[DFT (r2SCAN)] Sn4S4Se3Te (Pm), neutral Li interstitial, 24-atom cell: mean density of states in a window of roughly ±0.4 eV centred on EF = 0.173 states/eV per atom
[hybrid DFT (HSE06)] tetragonal Zr5NiPt2 (No. 115) (remark: doubtful: it includes the strain energy of another functional's geometry): enthalpy of formation = -0.6 eV atom⁻¹
[DFT (r2SCAN)] cubic CuZnAs (No. 216), (110)-oriented surface, film thickness 6.1 Å: workfunction = 4.7 eV
[SevenNet-0 (machine-learned potential)] Ta3WMo (C2/m) (remark: without LO-TO splitting): highest Γ-point phonon frequency = 157 1/cm
[LAK] orthorhombic BaSn2O3 (No. 74), (001)-oriented surface, film thickness 10.3 Å: ionization potential (IP) = 4.5 eV
[N12-SX] monoclinic RhPoAt (No. 12), 2D sheet, N = 3 layers: theoretical minimum direct band gap = 1.126 eV
[DFT-PBEsol] PdF4 (Fdd2): cell parameter a = 9.211 Å, unit-cell edge length b = 9.313 Å, c-axis lattice parameter = 5.949 Å, crystallographic density Dx = 4.749 g/cm³, average nearest-neighbor distance = 1.886 Å, minimum nearest-neighbour distance = 1.844 Å; vs experimental value: a = 9.24 Å (296 K, X-ray powder diffraction, on the paper's own axes)
[HSEsol] β1-Cu3Al (Fm-3m), Cr substituting for Cu (next to 4 Al and 4 Cu), 1 in 24: mean density of states in a window of roughly ±0.4 eV centred on EF = 0.232 states/eV per atom, spin polarisation in the vicinity of the Fermi level = -3.30 %, largest single-site spin moment (m_max) = 3.730 μB
[HISS] A15 Nb3In: mean density of states in a window of roughly ±0.4 eV centred on EF = 1.014 states/eV per atom
[WC] tetragonal SrPt2ZnIn (No. 119): mean density of states in a window of roughly ±0.4 eV centred on EF = 0.428 states/eV per atom
[BEEF-vdW] rhombohedral In4AlN2As3 (No. 160): mean density of states in a window of roughly ±0.2 eV centred on EF = 0.134 states/eV per atom
[DFT-PBEsol] ZnO2 (Pa-3), Al substituting for Zn, 1 in 16: theoretical largest eigenvalue gap in the neighborhood of the Fermi level = 1.608 eV, theoretical HOMO-LUMO energy gap ΔEHL = 0.000 eV; vs experimental value: ZnO2 (Pa-3): band gap = 4.5 eV (nanostructure, optical measurement)
[vdW-DF2] AuPd2InSn2, (10-10)-cut slab, with a thickness of about 12 Å, orientation given in the ordered crystal's own axes: workfunction = 4.6 eV
[DFT (LDA)] monoclinic TaMo2S3Se3 (No. 8): mean density of states in a window of roughly ±0.2 eV centred on EF = 0.361 states/eV per atom
[MEAM (force field)] Co4Ni2Al9 (R3): transverse elastic wave velocity in the polycrystal = 3.688 km s⁻¹, ΘD (elastic) = 509.6 K
[DFT (LDA)] rock-salt HfC (Fm-3m): mean density of states in a window of roughly ±0.4 eV centred on EF = 0.150 states/eV per atom
[HSEsol] Ni4Au2Sn7, (001)-cut slab, thickness: approx. 8 Å, indexing: ordered cell, substitution: Si for outermost Sn: theoretical band gap Eg = 0.0 eV
[DFT-PBEsol] BiSb3Te6, (010)-cut slab, thickness: approx. 8 Å, indexing: ordered cell, substitution: Se for outermost Te: average nearest-neighbor distance = 2.826 Å, vertical distance between the top and bottom atoms = 7.306 Å, first-neighbor distance from a substitutional site to the film's host atoms = 2.691 Å
[DFT (LDA)] PtPdTe3S, Au replacing Pt in a sheet, substituted fraction x = 1/4: mean density of states in a window of roughly ±0.4 eV centred on EF = 0.475 states/eV per atom
[DFT (r2SCAN)] hexagonal MgPdGa (No. 187), neutral antisite Mg on the Ga sublattice, periodic cell with 36 atoms: average outward displacement of the defect's nearest neighbors = 0.072 Å, largest displacement of a host atom = 0.072 Å
[DFT-PBEsol] orthorhombic Ba2MnN4 (No. 69) (remark: doubtful: two programs disagree under PBEsol): mean density of states in a window of roughly ±0.4 eV centred on EF = 0.919 states/eV per atom, spin polarisation in the vicinity of the Fermi level = 10.99 %, largest single-site spin moment (m_max) = 0.307 μB
[DFT-PBEsol] monoclinic Cs4PbGe3Sb4 (No. 8) (remark: doubtful: the gap is so narrow that the bands may be inverted): electron effective mass = 0.21 m_e
[DFT (LDA)] monoclinic K2IrBr6 (No. 12), (001)-oriented surface, film thickness 11.9 Å: mean density of states in a window of roughly ±0.2 eV centred on EF = 0.967 states/eV per atom, spin polarisation in the vicinity of the Fermi level = -28.22 %, largest single-site spin moment (m_max) = 0.369 μB
[hybrid DFT (HSE06)] monoclinic Ba4SrMg3Si4 (No. 6): theoretical band gap Eg = 0.3 eV
[HSE12] tetragonal AuAgIn4 (No. 123), Li replacing Ag, substituted fraction x = 1/4: mean density of states in a window of roughly ±0.4 eV centred on EF = 0.283 states/eV per atom
[hybrid DFT (HSE06)] tetragonal NiPt5Al2 (No. 139): theoretical band gap Eg = 0.0 eV
[PBEsol+DMFT] orthorhombic Ti3Ru (No. 63): maximum PM-phase persistent d-shell moment = 0.199 μB, largest instantaneous d-shell magnetic moment = 1.675 μB, quasiparticle mass renormalization = 1.171
[hybrid DFT (HSE06)] Sr3PtGa3Ge2 (P-62m), (10-10) surface, 18.6 Å film: mean density of states in a window of roughly ±0.2 eV centred on EF = 0.390 states/eV per atom
[GAM] Rb2TeO2F4 (I4/m), Cs substituting for Rb, 1 in 8: substitution energy E_sub = 0.0 eV
[MACE-MPA-0 (machine-learned potential)] Mg2Cd5S5Se2 (Cm): enthalpy of formation = -0.9 eV atom⁻¹
[DFT (LDA)] tetragonal CaGa2SiN4 (No. 121), (100)-oriented surface, film thickness 4.9 Å: electron affinity (EA) = 4.9 eV
[optB88-vdW] SrWO4 (C2/c), Bi substituting for W, 1 in 4: net spin magnetization integrated over the cell = 1.001 μB, largest single-site spin moment (m_max) = 0.192 μB